With PET-OMAD-S (machine-learned potential), we obtain for sphalerite (ZnS) (-1.6% uniaxial strain along [111]) a mean atomic volume of 19.1 Å^3/atom. When unstrained ZnS (F-43m) is measured, the volume is 20.51 Å³/atom (diffraction). With r²SCAN, we obtain for trigonal WNbCN [P3m1] a basal-plane resistivity due to electron-phonon scattering at 300 K of 28.00 uOhm cm, a phonon-induced electrical resistivity in the c direction at 300 K of 33.12 uOhm cm, a λep of 0.356 and an electronic mean free path at T = 300 K of 7.998 nm.